Formula  Symmetry  Method  Result  measured
Mg2ZrRh  P4mm  r2SCAN meta-GGA  formation energy from the elements -0.4 eV atom⁻¹  -
C14H18N2S6  P-1  r2SCAN+rVV10  mean C Bader volume 8.8 Å3; mean H Bader volume 6.4 Å3; mean N Bader volume 10.3 Å3; mean S Bader volume 27.2 Å3  -
Y2PtAu  P21/m  r2SCAN meta-GGA  minimum yttrium–platinum bond distance d_min 2.92 Å; minimum platinum–gold bond distance d_min 2.95 Å; minimum yttrium–gold bond distance d_min 2.95 Å  -
Tl2FeP2O6  C2/m  r2SCAN+U  hole mass along the b-axis 4.0 m0  -
C4H12AgCsN2O8S4  C2/c  r2SCAN+rVV10  2p-projected electron count per O site in the occupied bands 4.8; normalized first moment of the occupied O 2p projected density of states about the VBM -3.42 eV; 2p-projected electron count per N site in the occupied bands 4.2; normalized first moment of the occupied N 2p projected density of states about the VBM -3.89 eV; 1s-projected electron count per H site in the occupied bands 0.6; normalized first moment of the occupied H 1s projected density of states about the VBM -5.57 eV  -
Co2ClF3  C2/m  r2SCAN+U+rVV10  volume per atom 15 Å³/atom  -
C16H14N4O4  P-1  r2SCAN+rVV10  volume per atom 9 Å³/atom  -
Mg2TaPt9  P4/mmm  r2SCAN meta-GGA  Re εr at 633 nm wavelength 12; dielectric loss factor ε″ at 633 nm wavelength 42  -
BaMgS2  P21/c  r2SCAN+rVV10  calculated E_gap 2.6 eV  -
Sc2PdCuIn4  Amm2  r2SCAN meta-GGA  electronic DOS at the Fermi energy 0.36 per eV per atom  -
pectolite (NaCa2Si3O8(OH))  -  r2SCAN meta-GGA  compression modulus 93 GPa  -
CsNpSe2F  P21/m  HSE06 hybrid DFT  calculated E_gap 2.2 eV  -
Ag2ZnSiO4  I-4  r2SCAN meta-GGA  principal component of the electric field gradient at the zinc site -0.91 ×10²¹ V/m²; ηQ(Zn) 0.00; abs(CQ) for Zn 2.67 MHz; highest Zn NQR frequency 0.801 MHz; principal component of the electric field gradient at the silicon site 0.134 ×10²¹ V/m²; ηQ(Si) 0.00  -
Fe2Co4AlSi  R-3m  r2SCAN meta-GGA  electronic DOS at the Fermi energy 0.16 per eV per atom  -
SrMn5P3  Cmcm  r2SCAN meta-GGA  principal component of the electric field gradient at the strontium site -1.95 ×10²¹ V/m²; ηQ(Sr) 0.17; abs(CQ) for Sr 14.3 MHz; highest Sr NQR frequency 2.39 MHz  -
BaFe3(CO3)4  R3  r2SCAN+U shifted to the HSE06 gap  n(E ⊥ c) at 589 nm 1.85; refractive index along the c axis at 589 nm 1.65  -
Ca3Mg5Ag  P-62m  r2SCAN meta-GGA  interband imaginary permittivity ε″ at 0.5 eV 66; interband imaginary permittivity ε″ at 0.75 eV 31; interband imaginary permittivity ε″ at 1 eV 18; interband imaginary permittivity ε″ at 1.25 eV 12; interband imaginary permittivity ε″ at 1.5 eV 9.5; interband imaginary permittivity ε″ at 2 eV 8.8  -
tetrabasic lead sulphate  P21/c  HSE06 hybrid DFT  calculated E_gap 3.4 eV  -
V6Ru5Ir  P2/m  r2SCAN meta-GGA  total magnetic moment per atom 0.0 μ_B/atom  -
CaPt2Al  Pmmn  r2SCAN meta-GGA  450 nm reflectance 50 %; 550 nm reflectance 57 %; 633 nm reflectance 63 %; 650 nm reflectance 64 %  -
Ti5Nb2Mo4  P-1  r2SCAN meta-GGA  electronic DOS at the Fermi energy 1.20 per eV per atom  -
C14N4Cl4F6  P-1  r2SCAN+SOC  magnitude of the valence-band spin splitting 0.00 meV; spin-splitting parameter α of the valence band 0.00 eV Å; conduction-band spin splitting 0.00 meV; conduction-band spin-splitting coefficient α 0.00 eV Å  -
Na3PaO4  Cmmm  r2SCAN meta-GGA  conduction-band effective mass along c 3.1 m0  -
Sc2ZrTe4  C2/m  HSE06 hybrid DFT  calculated E_gap 0.0 eV  -
Ni(IO3)2·4H2O  P21/c  r2SCAN+rVV10  formation energy from the elements -0.9 eV atom⁻¹  Ni(IO3)2(H2O)4 (phase not stated): formation enthalpy = -1681 kJ/mol
Zr2Fe5SiB2  Pm  r2SCAN meta-GGA  ρλ along the worst axis 83.6 ×10⁻¹⁶ Ω m²; spin polarisation of the current 49 %  -
MgFeSnO4  Imma  r2SCAN+U  average QTAIM charge of Mg 1.75 e; average QTAIM charge of Fe 1.45 e; average QTAIM charge of Sn 2.52 e; average QTAIM charge of O -1.43 e  -
Cs6WP4  P63mc  r2SCAN+rVV10  volume per atom 39 Å³/atom  -
Zr4NiIr  I422  r2SCAN meta-GGA  Re εr at 633 nm wavelength -4.0; dielectric loss factor ε″ at 633 nm wavelength 24  -
tin(II) sulfide  I4/m  HSE06 hybrid DFT  calculated E_gap 1.3 eV  SnS (orthorhombic (GeS-type, Pnma)): band gap = 1.09 eV (single crystal, 300 K, optical absorption)
MgZnPdO4  Imma  r2SCAN+SOC  magnitude of the valence-band spin splitting 0.00 meV; spin-splitting parameter α of the valence band 0.00 eV Å; conduction-band spin splitting 0.00 meV; conduction-band spin-splitting coefficient α 0.00 eV Å  -
MoAl5  P321  r2SCAN meta-GGA  unscreened Drude plasma energy 3.08 eV; minimum Drude plasma frequency over polarization directions 2.42 eV; position of the lowest plasmon resonance 18.11 eV; percentage of solar radiation absorbed by an opaque slab 45 %; daylight transmittance of a 10 nm film 15 %; bandwidth of hyperbolic dispersion 0.00 eV  -